Q: What does r2SCAN+D3(BJ) give for zirconium niobium molybdenum sulfide (ZrNbMo₂S₈) (P6̄m2)?
A: The volume is 19.3 Å³/atom.

In the lab, S (C2/c) at ambient pressure shows a volume of 24.55 Å³/atom (163 K, diffraction).
Task: estimate the HSE06+D3 result for S (elemental sulfur) (C2/c) (at 3 GPa).
Answer: volume 21.6 Å³/atom

Q: What does BEEF-vdW give for barium aluminum tin oxide (BaAl₂SnO₆) (P4/mmm) (at 8 GPa)?
A: The volume is 10.7 Å³/atom.

Task: estimate the r2SCAN result for MgPtGa intermetallic (P6̄m2).
Answer: volume 16.3 Å³/atom

In experiments on Pd3Hf (P63/mmc), the volume is 15.57 Å³/atom (diffraction).
Task: estimate the PET-OMAD-S (machine-learned potential) result for Pd₃Hf intermetallic (Pm3̄m).
Answer: volume 15.5 Å³/atom

Q: What does PBEsol give for scandium indium selenide (Sc₂InSe) (P6₃/mmc)?
A: The volume is 21.8 Å³/atom.

Task: estimate the LDA result for Ta₂MoRe intermetallic (Fm3̄m).
Answer: volume 15.8 Å³/atom

Task: estimate the PBEsol result for In₂B₃N₅ (I4̄m2).
Answer: volume 9.0 Å³/atom

Q: What does r2SCAN give for ordered Sr₃Si₀.₇₅Ge₀.₂₅O (Pm) (-3% uniaxial strain along [001])?
A: The volume is 25.3 Å³/atom.

Task: estimate the PBEsol result for sodium tungsten bromide (Na₂WBr₆) (Fm3̄m).
Answer: volume 28.4 Å³/atom

Measurements on GaAs (F-43m) find a volume of 22.59 Å³/atom (diffraction).
Task: estimate the r2SCANh result for SC16 gallium monoarsenide (Pa3̄).
Answer: volume 20.9 Å³/atom

Q: What does PET-OMAD-S (machine-learned potential) give for Nb₄ZnC₂As (P6̄m2)?
A: The volume is 14.1 Å³/atom.

In the lab, C12H16CdN2O8 (C2/m) shows a volume of 9.86 Å³/atom (293 K, diffraction).
Task: estimate the r2SCAN+D3(BJ)-ATM result for C₁₂H₁₆CdN₂O₈ (C2/m).
Answer: volume 9.5 Å³/atom

Measurements on LaTiO3 (Pm-3m) find a volume of 12.05 Å³/atom (diffraction).
Q: What does PBEsol give for LaTiO₃ (lanthanum titanium trioxide) (P3m1)?
A: The volume is 12.8 Å³/atom.

Q: What does SevenNet-0 (machine-learned potential) give for CrRu2MgZn (Pmmn)?
A: The volume is 14.0 Å³/atom.

Q: What does r2SCAN give for ordered Nb₀.₅Ta₀.₅Co₅ (P312) (at 1.5 GPa)?
A: The volume is 11.7 Å³/atom.